C12H14N4O6Cd [P-1] by rVV10 => formation enthalpy -0.46 eV atom⁻¹
IrPt6Ag3 [P3m1] by r²SCAN (remark: doubtful) => electronic DOS in a window of about ±0.2 eV centered on the Fermi energy 0.948 states/eV per atom
VCo5Al2 [R-3m] by HISS (remark: doubtful: the run may have ended in a false, metastable or unconverged electronic or spin state) => electronic DOS in a window of about ±0.2 eV centered on the Fermi energy 0.331 states/eV per atom, spin polarisation near the Fermi level -17.44 %, maximum site-projected spin moment 2.196 μB
SrTlO6I [P312] by MS2 => conduction-band effective mass 0.42 mₑ
W4IrPt3 [Fmm2], -1.6% uniaxial strain along [010] by r²SCAN => cell length a 5.512 Å, b 8.817 Å, unit-cell edge length c 9.925 Å, volumetric mass density 20.83 g/cm3, ⟨dNN⟩ 2.727 Å, shortest W nearest-neighbour distance 2.724 Å
Y3Zn2Ga [P-3m1] by r²SCAN+SOC => electronic DOS in a window of about ±0.2 eV centered on the Fermi energy 0.729 states/eV per atom
NiTi [P31m], +2% uniaxial strain along [0001], other dimensions held by r²SCAN => magnetization M 0.17 Bohr magnetons per atom
CrAu3 [I4/mmm] by SevenNet-l3i5 (machine-learned potential) (remark: without LO-TO splitting) => maximum zone-center phonon frequency (no LO-TO splitting) 146 cm^-1
orthorhombic CdP2 by HSE => cell length a 9.941 Å, b 5.438 Å, unit-cell edge length c 5.200 Å, volumetric mass density 4.120 g/cm3, ⟨dNN⟩ 2.297 Å, shortest P nearest-neighbour distance 2.165 Å; vs experimental value: a = 9.9, b = 5.408, c = 5.171 Å (diffraction, on the paper's own axes), density = 4.19 g/cm³ (α, single crystal, directly measured density)
ZrNH [P42/mmc] by HSE (remark: doubtful: it includes the strain energy of another functional's geometry) => total energy with respect to the F-43m-ordered phase 285.4 meV/atom
Ru2Co5Ni3 [P3m1] by r²SCAN => magnetization M 1.19 Bohr magnetons per atom
Mo12IrPt3 [Fm-3] by GGA-PBEsol => atomic volume 15.2 Å^3/atom